DFT results

| Compound | Space group | Functional | Volume [Å³ per atom] | lab value |
|---|---|---|---|---|
| SrLa2Te4 | I-42d | r2SCAN | 34 | - |
| Ti3B | #62 | r2SCAN | 14 | - |
| Cu2Mo2O5 | #51 | r2SCAN+rVV10 | 13 | - |
| CoVWN4 | #44 | r2SCAN | 11 | - |
| ScGeF7 | #4 | r2SCAN+rVV10 | 12 | - |
| Pt3C | #12 | r2SCAN | 14 | - |
| MoS3 | #8 | r2SCAN+rVV10 | 23 | - |
| BeGa2GeN4 | #156 | r2SCAN | 11 | - |
| VSi2 | #70 | r2SCAN | 13 | VSi2 (P6422): volume = 12.82 Å³/atom (diffraction) |
| Ti3AuSb5 | P4/mmm | r2SCAN+rVV10 | 22 | - |
| V3O4 | #69 | r2SCAN+U | 10 | - |
| Cs2O | #136 | r2SCAN | 35 | Cs2O (R-3m): volume = 33.10 Å³/atom (diffraction) |